According to HSE06@PBE, NaGeNO (Pca2_1, no. 29) has a calculated smallest direct gap of 4.372 eV.
At the HSE06@PBE level, a (11-20) slab of ZnCdSe2 (P3m1, no. 156) (4.2-Å-thick slab) shows a calculated smallest direct gap of 3.219 eV. When bulk ZnCdSe2 (alloy, F-43m) is measured, the band gap is 2.1 eV (experimental value quoted from Adachi's 2009 compilation).
According to WC, a (100) slab of HfO2 (Pca2_1, no. 29) (10.4-Å-thick slab) has a calculated smallest direct gap of 4.063 eV. In experiments on bulk HfO2 (monoclinic, P21/c), the smallest direct gap is 5.61 eV (powder, 300 K, diffuse reflectance).
At the GGA-PBEsol level, a (001) slab of AlAs (Pa-3, no. 205) (13.9-Å-thick slab) shows a calculated smallest direct gap of 1.032 eV. In experiments on bulk AlAs (phase not stated), the smallest direct gap is 3.05 eV (4 K).
At the HSE06 level, lonsdaleite Ge shows a calculated smallest direct gap of 0.399 eV.
At the HSE06+D3(BJ) level, alpha-quartz SiO2 (P3121) shows a calculated smallest direct gap of 7.990 eV. In the lab, SiO2 (P42/mnm) shows an optical gap of 8.75 eV (single crystal, 290 K, optical absorption threshold).
At the HSEsol level, a two-dimensional crystal of BP (P6_3/mmc, no. 194) (2 layers thick) shows a calculated smallest direct gap of 0.768 eV. In experiments on BP (F-43m), the smallest direct gap is 4.25 eV (film, photo- and electroreflectance).
At the HSE06@PBE level, a (010) slab of Al3Ga2InAs6 (Cm, no. 8) (12.2-Å-thick slab) shows a calculated smallest direct gap of 1.878 eV.
According to HSE06, YKS2 (R-3m, no. 166) has a calculated smallest direct gap of 4.131 eV.
At the LDA level, a two-dimensional crystal of alpha-GeSe (2 layers thick) shows a calculated smallest direct gap of 0.931 eV. In experiments on GeSe (Pnma), the smallest direct gap is 1.52 eV (nanostructure, 4 layers, diffuse reflectance).
At the HSE06 level, a two-dimensional crystal of Pt3SSe5 (P31m, no. 157) (1 ML) shows a calculated smallest direct gap of 2.233 eV.
According to LDA, a (111) slab of Si-I (H-capped slab of thickness 15.7 Å) has a calculated smallest direct gap of 1.552 eV. In experiments on bulk Si (Fd-3m), the smallest direct gap is 3.4 eV (298 K, at Γ).